We ran r2SCAN meta-GGA on MnV2ZrO6 (R3) and found that its largest spin moment on one atom is 4.258 μB.
We ran HSE06 hybrid DFT on V3CaO8(110) surface (C2/m) (4.7 Å thin film) and found that its largest spin moment on one atom is 0.849 μB.
When NiMg4O5(100) surface (C2/m) (8.6 Å thin film) is calculated with vdW-DF2, the largest spin moment on one atom is 1.476 μB.
We ran GGA-PBEsol on FeYF6(001) surface (Fm-3m) (12.3 Å thin film) and found that its largest spin moment on one atom is 4.062 μB.
We ran GGA-PBEsol on a neutral titanium vacancy defect in zinc-blende titanium monocarbide (calculated in a cell of 54 atoms) and found that its largest spin moment on one atom is 0.136 μB.
We ran HLE16 on thortveitite-type cobalt(II) pyroarsenate(110) surface (5.0 Å thin film) and found that its largest spin moment on one atom is 2.593 μB.
We ran r2SCAN meta-GGA on a neutral bismuth-on-calcium antisite defect in BiAgCaSr (F-43m) (calculated in a cell of 32 atoms) and found that its largest spin moment on one atom is 0.302 μB.
We ran GGA-PBEsol on the (010) surface plane of Fe2P2O7 (iron(II) pyrophosphate) (P21/c) (9.8 Å thin film) and found that its largest spin moment on one atom is 3.458 μB.
When MnSb4Se7 (C2/m) is calculated with PBEsol+SOC (remark: not the ground state), the largest spin moment on one atom is 4.148 μB and the largest orbital moment on one atom, in size is 0.016 μB.
When CrPd2O6 (C2/m) is calculated with r2SCAN+rVV10, the largest spin moment on one atom is 1.946 μB.
When W2FeLiO8 (C2/c) is calculated with r2SCAN+rVV10 (remark: not the ground state), the largest spin moment on one atom is 4.031 μB. Experiment gives it an ordered moment of 4.2 μB (for Fe, give or take 0.1, the amplitude of a nearly circular cycloid, at 5 K, by neutron diffraction, on a powder).
When NiCo(001) surface (Pnma) (9.9 Å thin film) is calculated with HSE06 hybrid DFT, the largest spin moment on one atom is 2.302 μB.
When Ni2SrF6 (C2/m) is calculated with r2SCAN meta-GGA, the largest spin moment on one atom is 1.757 μB and the median energy of the optical transitions is 13.90 eV.
When iridium on the tantalum site (3-fold site) in hexagonal perovskite Ta4Ba5O15 (1 of 4 replaced) is calculated with GGA-PBEsol (remark: doubtful: differences from other cells or methods may come from unequal k-meshes, smearings or other settings), the largest spin moment on one atom is 0.786 μB.
We ran HSE06 hybrid DFT on FeRaLiF6(11-20) surface (P312) (8.0 Å thin film) and found that its largest spin moment on one atom is 4.255 μB.
We ran HSE06 hybrid DFT on VMg4N4 (P-43m) and found that its largest spin moment on one atom is 1.243 μB.
We ran GGA-PBEsol on iodine on the sulfur site (site 2 of 3) in K3HWOS4 (Pmn21) (1 of 16 replaced) (remark: doubtful: two programs disagree under PBEsol) and found that its largest spin moment on one atom is 0.253 μB.
We ran GGA-PBEsol on the (110) surface of HfV2O6 (C2/m) (12.9 Å film) and found that its largest spin moment on one atom is 0.798 μB.
When a neutral bromine vacancy defect in a sheet of YBr3 (yttrium(III) bromide) (calculated in a cell of 32 atoms) is calculated with r2SCAN+rVV10 (remark: doubtful: the cell's symmetry or starting geometry may have kept it from a lower structure), the largest spin moment on one atom is 0.138 μB.
We ran r2SCAN+rVV10 on MnZnCa3O6 (R-3c) (remark: not the ground state) and found that its largest spin moment on one atom is 2.601 μB. Experiment gives MnZnCa3O6 (R-3c) an ordered moment of 2.43 μB (for Mn, neutron powder diffraction).
We ran LDA+U on the (010) surface plane of BaMnF4 (barium manganese tetrafluoride) (Cmc21) (22.6 Å thin film) (remark: not the ground state) and found that its largest spin moment on one atom is 4.656 μB.
We ran r2SCAN meta-GGA on VTa2O6(11-20) surface (P-31m) (5.2 Å thin film) and found that its largest spin moment on one atom is 1.988 μB.
We ran r2SCAN meta-GGA on Mo2FeCsO8 (P-3) (remark: not the ground state) and found that its largest spin moment on one atom is 4.075 μB.
We ran HISS on Re substituting for Ge in LiNbO3-type ZnGeO3 (R3c) (1 in 8) (remark: doubtful: differences from other cells or methods may come from unequal k-meshes, smearings or other settings) and found that its largest spin moment on one atom is 1.788 μB.
When V2CsS2O (P4/mmm) is calculated with HSE06 hybrid DFT, the largest spin moment on one atom is 1.845 μB.
When the (110) surface of Fr2Ni3S4 (Fmmm) (7.6 Å film) is calculated with r2SCAN+rVV10, the largest spin moment on one atom is 0.675 μB.
We ran HSE12 on a neutral copper-on-manganese antisite defect in Cu3MnTe4 (P-43m) (calculated in a cell of 32 atoms) and found that its largest spin moment on one atom is 4.137 μB.
We ran r2SCAN+rVV10 on MnS2O6F2 (manganese(II) fluorosulfate) (P-3) and found that its largest spin moment on one atom is 4.437 μB.
We ran B3PW91 on ScIn2CrO6 (R3) and found that its largest spin moment on one atom is 2.865 μB.
We ran r2SCAN meta-GGA on ZnMgCu2P4O14 (C2) (remark: doubtful: two programs disagree under PBEsol) and found that its largest spin moment on one atom is 0.736 μB and its energy of mixing from CuZnP2O7 and CuMgP2O7 in the C2/c structure is -1.272 meV/atom.
We ran vdW-DF on RuBaO4F (C2/m) and found that its largest spin moment on one atom is 0.487 μB.
When RuY15O24 (R-3) is calculated with GGA-PBEsol, the largest spin moment on one atom is 0.708 μB.